Computed values

We ran HSE06 on EuFe₂P₂ (I4/mmm) and found that its net magnetic moment is 1.30 μB per atom. Experimentally, it has a saturation moment per atom of 1.34 μB (ThCr2Si2-type, powder, 2 K, magnetization vs field).
When the (100) surface of SrS3 (P-421m) (16.6 Å film) is calculated with r2SCAN+D4, the electron affinity is 3.75 eV.